First-principles data

- Al<sub>2</sub>CuCo (P4/mmm, tetragonal), P = 2 GPa: DFT-PBE lattice constant a 2.882 angstrom, lattice constant c 5.938 angstrom, volumetric mass density 5.942 g/cc, mean nearest-neighbor separation 2.495 angstrom, minimum first-shell coordination distance d<sub>min</sub> of Co 2.467 angstrom, d<sub>max</sub> from Co to its first coordination shell 2.467 angstrom
- HfTiN2 (P-6m2), +2% uniaxial strain along [1-100], other dimensions held: DFT-PBE calculated E<sub>gap</sub> 0.0 eV
- Sn<sub>2</sub>YKO<sub>6</sub> (Amm2, orthorhombic), initial space group Cm: SCAN calculated direct band gap 3.004 eV
- GeSb<sub>2</sub>Te<sub>4</sub> (R3m, rhombohedral): DFT (LDA) (remark: doubtful: it includes the strain energy of another functional's geometry) formation enthalpy -0.1 eV/atom; vs lab value: GeSb2Te4 (layered tetradymite-like, R-3m): formation enthalpy -79.14 kJ/mol (298 K, silver-saturated, extrapolated from 455-505 K, EMF of galvanic cells)
- NbZn (P4/mmm): DFT-PBEsol bulk modulus K 162 GPa
- ZnCoSi<sub>2</sub>As<sub>2</sub> (R3m, rhombohedral): DFT-r2SCAN DOS near E<sub>F</sub> (about ±0.2 eV) 0.434 states/eV per atom
- ZnCdAsI (R3m, rhombohedral): PBE+D3(BJ) formation enthalpy -0.2 eV/atom
- W2MoO9 (Cmmm): PET-OMAD-S (machine-learned potential) bulk modulus K 173 GPa
- ordered Cd<sub>0.5</sub>Hg<sub>0.5</sub>S (R3m, rhombohedral), biaxial ε<sub>∥</sub> = -2.4%, (0001) plane: PET-OMAD-S (machine-learned potential) cell volume per atom 24 Å3/atom
- ordered Sn<sub>0.125</sub>Si<sub>0.875</sub> (R3m, rhombohedral): MACE-MPA-0 (machine-learned potential) cell volume per atom 22 Å3/atom
- V2Nb3CN4 (Immm): WC DOS near E<sub>F</sub> (about ±0.2 eV) 0.498 states/eV per atom
- VWO<sub>4</sub> (Cmmm, orthorhombic): DFT-PBE cell volume per atom 11 Å3/atom
- TaVO<sub>4</sub> (P-4m2, tetragonal): DFT-PBE net spin moment 0.3 μ_B/atom
- HfNi2Si2 (I4/mmm): rVV10+SOC calculated E<sub>gap</sub> 0.0 eV
- InCdScO<sub>4</sub> (R3m, rhombohedral), P = 5 GPa: DFT-HSE06 calculated direct band gap 2.829 eV
- Rh<sub>3</sub>La (R-3m, rhombohedral), +1% axial strain in the [11-20] direction: DFT-PBEsol lattice constant c 26.26 angstrom, volumetric mass density 10.53 g/cc, mean nearest-neighbor separation 2.719 angstrom, minimum first-shell coordination distance d<sub>min</sub> of Rh 2.600 angstrom, d<sub>max</sub> from Rh to its first coordination shell 2.723 angstrom, avg. transverse strain ε<sub>T</sub> -0.395 %; vs lab value: unstrained Rh3La (R-3m): a = 5.326, c = 26.46 Å (diffraction)
- Nb<sub>4</sub>HfC<sub>2</sub>N<sub>3</sub> (R-3m, rhombohedral): DFT-r2SCAN (remark: doubtful: it includes the strain energy of another functional's geometry) formation enthalpy -1.1 eV/atom
- Ga<sub>3</sub>PAsSb (Cm, monoclinic): DFT-r2SCAN (remark: doubtful: it includes the strain energy of another functional's geometry) formation enthalpy -0.4 eV/atom
- Hg<sub>2</sub>SrAs<sub>2</sub> (P-3m1, trigonal): PBEsol+D3(BJ) calculated E<sub>gap</sub> 0.0 eV
- SbB<sub>2</sub>N<sub>3</sub> (Cmc2<sub>1</sub>, orthorhombic): DFT-PBEsol lowest optical phonon frequency at Γ (imaginary shown as negative) 64.03 cm⁻¹
- ordered Co<sub>2</sub>As<sub>0.8</sub>P<sub>0.2</sub> (R-3m, rhombohedral): DFT-PBE highest spin moment of any atom 0.000 μ_B
- ZrHf<sub>2</sub>S<sub>6</sub>, 2D form: HSE06@PBE valence band maximum below the vacuum level 6.9 eV
- ZnTe (P6422), +2.25% biaxial strain in the (0001) plane, other dimensions held: DFT (LDA) lowest optical phonon frequency at Γ (imaginary shown as negative) 42.65 cm⁻¹
- Ga<sub>2</sub>O<sub>3</sub> (R-3, rhombohedral), +1.2% axial strain in the [0001] direction: DFT-PBEsol avg. transverse strain ε<sub>T</sub> -0.195 %
- ordered In<sub>0.25</sub>Ga<sub>0.75</sub>Te (P3m1, trigonal), +1% axial strain in the [1-100] direction: PBE+D3(BJ) cell volume per atom 31 Å3/atom
- Mg<sub>3</sub>PAs (Pmm2, orthorhombic): WC (remark: doubtful) effective mass of electrons 0.36 mₑ
- CdSnO3 (C2/m): DFT-r2SCAN lattice constant a 12.10 angstrom, unit-cell parameter b 3.256 angstrom, lattice constant c 7.271 angstrom, volumetric mass density 6.766 g/cc, mean nearest-neighbor separation 2.055 angstrom, lattice angle β of the conventional cell 106.9 deg; vs lab value: CdSnO3 (perovskite type, Pnma): density 7.615 g/cm³ (X-ray cell volume)
- ordered MgSn<sub>0.5</sub>Ge<sub>0.5</sub>O<sub>3</sub> (R3, rhombohedral): SevenNet-l3i5+D3(BJ) (machine-learned potential) elastic constant C<sub>44</sub> 94.84 GPa
- cubic VSrO<sub>3</sub> (Pm-3m, cubic), biaxial ε<sub>∥</sub> = +1%, (111) plane: DFT-PBEsol lattice constant a 3.828 angstrom, volumetric mass density 5.522 g/cc, mean nearest-neighbor separation 2.070 angstrom, minimum first-shell coordination distance d<sub>min</sub> of O 1.914 angstrom, d<sub>max</sub> from O to its first coordination shell 1.914 angstrom, strain component in the direction normal to (111) -0.645 %; vs lab value: unstrained VSrO3 (perovskite, Pm-3m): a = 3.841 Å (powder diffraction)
- L21 Co<sub>2</sub>ZnGe: DFT-PBE (remark: doubtful: it includes the strain energy of another functional's geometry) formation enthalpy -0.1 eV/atom
- MgZn4S3Se2 (R3m), -2.4% biaxial strain in the (0001) plane: PET-MAD-S 1.6+D3(BJ) (machine-learned potential) cell volume per atom 20 Å3/atom
- HfNbO4 (No. 115): DFT-PBE DOS near E<sub>F</sub> (about ±0.2 eV) 0.663 states/eV per atom